[PBEsol] PtSn4(001) slab in Ccce, orthorhombic, t_film = 9.6 Å: workfunction = 4.43 eV; vs experiment: PtSn4 (orthorhombic PtSn4, Ccce): work function = 4.7 eV (film, (010) face, photoemission secondary electron cut-off)
[PBE] orthorhombic NiGe(010) slab in Pnma, orthorhombic, t_film = 5.2 Å: average DOS within approximately ±0.4 eV of the Fermi level = 0.576 states/eV per atom
[r2SCAN+rVV10] CdCl2-type CoCl2, two-dimensional structure, 2-layer: ionisation energy = 6.90 eV
[WC] Ga4AlP4As(11-20) slab in R3m, rhombohedral, t_film = 3.9 Å: theoretical minimum direct band gap = 2.045 eV
[PBE+D3(BJ)] Si2CGe in P-4m2: average DOS within approximately ±0.2 eV of the Fermi level = 0.093 states/eV per atom
[LDA] Hf2Zr2Si4Se3S in Cm, As substituting for Si, 1 in 16 (remark: doubtful: it includes the strain energy of another functional's geometry): substitution energy E_sub = 0.17 eV
[PBEsol] In3GaN3As in Pm, monoclinic: formation energy per atom = 0.05 eV atom⁻¹
[r2SCAN] ThCr2Si2-type LaNi2As2(101) slab, t_film = 3.8 Å: workfunction = 4.49 eV